Calculated properties

We ran PBE0@PBE on the (10-10) surface of KMgSb [P63mc] (4.2 Å film) and found that its calculated smallest direct gap is 2.808 eV.

We ran DFT (r2SCAN) on CaZn2Sb2 [P-3m1, no. 164] (remark: doubtful: the gap is so narrow that the bands may be crossed or inverted) and found that its calculated smallest direct gap is 0.057 eV. As measured, CaZn2Sb2 (P-3m1) has a band gap of 0.26 eV (polycrystal, thermal gap from the Seebeck maximum).

We ran DFT (PBEsol) on a 2D form of ordered Hf0.75Zr0.25Se2 [P2/m, no. 10] (2-layer slab) and found that its calculated smallest direct gap is 0.292 eV.

When a 2D form of ordered W0.5Mo0.5Se2 [C2/m, no. 12] (1 layer thick) is calculated with optB88-vdW, the calculated smallest direct gap is 1.529 eV. Measurements on bulk W0.5Mo0.5Se2 (alloy, P63/mmc) find a smallest direct gap of 1.56 eV (optical absorption at room temperature).

We ran hybrid DFT (HSE06) on the (110) surface of HgTe [F-43m] (11.8 Å film) and found that its calculated smallest direct gap is 0.902 eV. When bulk HgTe (F-43m) is measured, the band gap is 0 eV (a semimetal, at an unstated temperature).

We ran PBE0@PBE on a Ga2AlN3(11-20) slab [P3m1, no. 156] (t_film = 6.3 Å) and found that its calculated smallest direct gap is 3.947 eV. In the lab, Ga2AlN3 (alloy, P63mc) shows a band gap of 4.09 eV (film, photoluminescence peak).

When the (010) surface of Ge5S2Te3 [Cm] (8.0 Å film) is calculated with HSE06@PBE (remark: doubtful), the calculated smallest direct gap is 1.252 eV.

When a Cd3SSe2(100) slab [I-4m2, no. 119] (t_film = 6.5 Å) is calculated with DFT (PBE), the calculated smallest direct gap is 1.491 eV.

We ran DFT (PBE) on ordered Ga0.5Al0.5Sb [Pmc2_1, no. 26] and found that its calculated smallest direct gap is 0.353 eV.

When ordered Si0.5Ge0.5 [Pmna, no. 53] is calculated with HSE06@PBE, the calculated smallest direct gap is 1.149 eV.

When the (100) surface of In3Al2P5 [I-4m2] (4.0 Å film) is calculated with DFT (PBE), the calculated smallest direct gap is 1.651 eV. Experimentally, In3Al2P5 (alloy, P63mc) has a band gap of 2.23 eV (nanostructure, 300 K, photoluminescence).

We ran hybrid DFT (HSE06) on the (0001) surface of SnO2 [P3221] (10.4 Å film) and found that its calculated smallest direct gap is 3.322 eV. In experiments on bulk SnO2 (P42/mnm), the band gap is 3.6 eV (300 K, optical).

When a 2D form of As2Si3O9 [P6_3/m, no. 176] (1 layer thick) is calculated with hybrid DFT (HSE06), the calculated smallest direct gap is 6.791 eV.

When a Ga3As2Sb(010) slab [Imm2, no. 44] (t_film = 18.5 Å) is calculated with HSE06@PBE, the calculated smallest direct gap is 1.100 eV.

We ran DFT (r2SCAN) on YInB2N4 [Cm, no. 8] and found that its calculated smallest direct gap is 1.091 eV.

When BaSnS2 [P21/c] is calculated with DFT (r2SCAN), the calculated smallest direct gap is 2.097 eV. Experimentally, BaSnS2 (P21/c) has a band gap of 2.4 eV (monoclinic).

We ran optB88-vdW on ScAuGe [F-43m, no. 216] and found that its calculated smallest direct gap is 0.551 eV.

When a 2D form of BN [Fmm2, no. 42] (1 layer thick) is calculated with DFT-LDA, the calculated smallest direct gap is 4.550 eV. Experiment gives BN (hexagonal (h-BN), P63/mmc) a smallest direct gap of 6.45 eV (film, doped, 300 K, photocurrent excitation spectroscopy).

When a sheet of rhombohedral Bi2Se3 [R-3m] (2 layers) is calculated with DFT-LDA, the calculated smallest direct gap is 0.499 eV. Experiment gives Bi2Se3 (tetradymite-type, 6 quintuple layers, R-3m) an optical gap of 0.5 eV (few layers, film, 6 layers, optical absorption).

When an ordered Cd0.5Zn0.5Se(11-20) slab [P3m1, no. 156] (t_film = 12.4 Å) is calculated with HSE06@PBE, the calculated smallest direct gap is 2.267 eV. In experiments on bulk Cd0.5Zn0.5Se (alloy, F-43m), the band gap is 2.1 eV (experimental value quoted from Adachi's 2009 compilation).

We ran PBE+D3 on a 2D form of Sb2S3 [C2/m, no. 12] (2-layer slab) and found that its calculated smallest direct gap is 1.006 eV. Measurements on bulk Sb2S3 (Pnma) find a smallest direct gap of 1.72 eV (single crystal, optical absorption).

We ran hybrid DFT (HSE06) on a 2D form of ordered InSe0.5S0.5 [P-3m1, no. 164] (3-layer slab) and found that its calculated smallest direct gap is 1.792 eV.

When a zinc blende MgSe(110) slab (t_film = 12.6 Å) is calculated with HSE06@PBE, the calculated smallest direct gap is 3.675 eV. Experiment gives bulk MgSe (zinc blende, F-43m) a band gap of 4.05 eV (300 K).

We ran DFT-LDA on a sheet of SnPtSe4 [P2/m] (2 layers) and found that its calculated smallest direct gap is 0.950 eV.